Crystal & Symmetry & System & Functional & Remark & Result & experiment \\
\hline
Ti5Al11 & P4mm & - & SCAN & - & density of states within about 0.4 eV of the Fermi level 0.426 states/eV per atom & - \\
CaAuAl & P4/nmm, No. 129 & (100)-oriented surface, 19.3 Å film & MS-B86bl & - & density of states within about 0.2 eV of the Fermi level 0.495 states/eV per atom & - \\
Rb$_2$AgNbS$_4$ & - & slab model of the (010) surface, about 14 Å thick & HISS+SOC & - & theoretical band gap 2.92 eV & - \\
4H-silicon carbide & - & Re replacing Si ($\mathrm{Re_{Si}}$) (site 1 of 2), 1 in 16 & HISS & - & theoretical widest gap near the Fermi level 0.914 eV; theoretical gap between filled and empty levels 0.000 eV; net spin moment of the cell 1 μB; largest spin moment on one atom 0.601 μB & undoped SiC (4H polytype, P63mc): band gap = 3.26 eV \\
LaScTiIr2 & I-4m2 & Lu substituting for Sc, 1 in 5 & PBEsol & - & density of states within about 0.4 eV of the Fermi level 0.887 states/eV per atom & - \\
hexagonal close-packed nickel & - & (10$\bar{1}$1)-oriented surface, 7.5 Å film & PBEsol+DMFT & - & largest lasting moment of a d shell in the paramagnet 0.627 μB; largest instantaneous moment of a d shell 1.044 μB; mass enhancement of the quasiparticles 3.262 & - \\
Ta$_3$WMo$_2$ & - & slab model of the (100) surface, about 9 Å thick (on the ordered crystal's own axes), with Ru for the outermost Mo & TM & - & work function 4.67 eV & - \\
CsAuO & I4/mmm, No. 139 & - & PBEsol & - & elastic constant C44 5.46 GPa; Poisson's ratio (Hill average) 0.333; longitudinal speed of sound in a polycrystal 2.316 km/s; transverse speed of sound in a polycrystal 1.160 km/s; elastic Debye temperature 130.7 K & - \\
MgLaAgSi$_2$ & I$\bar{4}$m2, No. 119 & (100)-oriented surface, 4.2 Å film & r2SCAN+SOC & - & surface energy 1.16 J/m² & - \\
HfVS$_4$ & P$\bar{3}$m1, No. 164 & Ga replacing vanadium ($\mathrm{Ga_{V}}$), 1 in 6 & rVV10 & - & substitution energy 1.32 eV & - \\
wurtsalt ZnZrN$_2$ & - & P replacing N ($\mathrm{P_{N}}$) (6-fold site), 1 in 18 & GW (G0W0 from HSE06) & - & theoretical widest gap near the Fermi level 2.793 eV; theoretical gap between filled and empty levels 2.793 eV & - \\
YHBrI & R3m, No. 160 & 2D sheet, 1 layer & HSE06+D3 & - & cleavage energy 0.17 J/m² & - \\
Pt$_2$Ni$_5$ & C2/m, No. 12 & (100)-oriented surface, 11.9 Å film & HSE06 & doubtful: it includes the strain energy of another functional's geometry & surface energy 1.82 J/m² & - \\
SiO2 & P-1 & - & DD-RSH-CAM & - & theoretical widest gap near the Fermi level 10.81 eV; theoretical gap between filled and empty levels 10.81 eV & SiO2 (quartz, P3121): band gap = 9.0 eV (approximate) \\
PtIn$_5$ & I4/mcm, No. 140 & (110)-oriented surface, 7.0 Å film & HISS & - & work function 4.14 eV & - \\
Sr$_2$OsH$_6$ & Fm$\bar{3}$m, No. 225 & (110)-oriented surface, 10.7 Å film & HSE06 & - & distance between the film's outermost nuclei 10.23 Å; shortest distance between two atoms 1.722 Å & - \\